* ScTi2N (space group R-3m): DFT (r2SCAN) volume 15.0 Å³/atom
* Al$_{10}$Os$_2$Lu (space group Cmcm): DFT (r2SCAN) volume 16.0 Å³/atom; vs experiment: volume 16.17 Å³/atom (293 K, diffraction)
* TlBS$_2$ (space group R-3m): DFT (r2SCAN) volume 21.4 Å³/atom; vs experiment: volume 20.49 Å³/atom (diffraction)
* Sc$_2$SBr$_2$ (space group R-3m): rev-vdW-DF2 volume 22.6 Å³/atom
* K$_2$CN$_2$ (dipotassium cyanamide) (space group C2/m): hybrid DFT (HSE06) volume 18.3 Å³/atom
* Tl$_3$P$_{11}$ (space group Cm): HSEsol volume 23.8 Å³/atom
* CoFeSi$_2$ (space group P2$_1$): DFT (r2SCAN) volume 10.7 Å³/atom
* CoZnF$_6$ (space group R-3): DFT (r2SCAN) volume 12.0 Å³/atom
* Ca$_3$Na$_2$I$_8$ (space group C2/m): hybrid DFT (HSE06) volume 42.6 Å³/atom
* BeNaAs (space group P6$_3$/mmc): hybrid DFT (HSE06) volume 18.7 Å³/atom; vs experiment: volume 18.85 Å³/atom (diffraction)
* SnZnCu$_2$Te$_3$Se (space group Cm): DFT (r2SCAN) volume 27.2 Å³/atom
* spinel magnesium orthogermanate, spin-restricted: DFT (r2SCAN) volume 10.0 Å³/atom; vs experiment: Mg2GeO4 (Fd-3m): volume 10.01 Å³/atom (diffraction)
* HgCaO$_2$ (space group R-3m): r2SCAN+rVV10 volume 16.9 Å³/atom
* Y$_2$O$_4$ (space group C2/m): PBE0 volume 12.8 Å³/atom; vs experiment: Y2O4 (P21/c): volume 17.16 Å³/atom (diffraction)
* Ir$_3$Y$_2$Si (space group R-3m): DFT (r2SCAN) volume 17.3 Å³/atom
* TaTi$_3$N (space group Pm): DFT (r2SCAN) volume 14.7 Å³/atom
* TlPt$_3$As (space group P4mm): DFT (r2SCAN) volume 18.9 Å³/atom
* Al$_6$Zn$_3$Ca$_2$ (space group P-62m): DFT (r2SCAN) volume 19.6 Å³/atom
* Ge$_3$P$_4$ (space group P-43m): r2SCANh volume 20.4 Å³/atom
* KNb3O8 (space group P21/c): hybrid DFT (HSE06) volume 13.4 Å³/atom; vs experiment: KNb3O8 (Cmcm): volume 14.91 Å³/atom (diffraction)
* CdSiP$_2$ (cadmium silicon diphosphide) (space group I-42d): HSE06+D3 volume 20.5 Å³/atom
* K$_2$Sb$_4$S$_7$ (space group C2/c): HSE06+D3 volume 25.3 Å³/atom; vs experiment: volume 27.20 Å³/atom (diffraction)
* scheelite-type AgTcO4 (space group I41/a): hybrid DFT (HSE06) volume 14.6 Å³/atom; vs experiment: volume 13.84 Å³/atom (100 K, diffraction)
* Pt$_2$ScSi (space group Pnma): DFT (r2SCAN) volume 16.0 Å³/atom
* Ir$_2$Hf$_2$La (space group I4/mmm): DFT (r2SCAN) volume 22.4 Å³/atom
* IrNiP (space group Pnma): DFT (r2SCAN) volume 12.8 Å³/atom
* AlFeRh$_2$ (space group Fm-3m): DFT (r2SCAN) volume 13.3 Å³/atom
* Pd$_3$Gd (space group Pm-3m): DFT (r2SCAN) volume 17.4 Å³/atom; vs experiment: volume 16.98 Å³/atom (diffraction)
* Ba2NpO5 (space group C2/c): DFT (r2SCAN) volume 18.0 Å³/atom
* Ge$_2$TeSe (space group R3m): r2SCAN+rVV10 volume 25.0 Å³/atom
* GeSiO$_4$ (space group I-4): DFT (r2SCAN) volume 15.3 Å³/atom
* Zr$_2$Hf$_3$Si$_4$ (space group P2$_1$/c): DFT (r2SCAN) volume 18.0 Å³/atom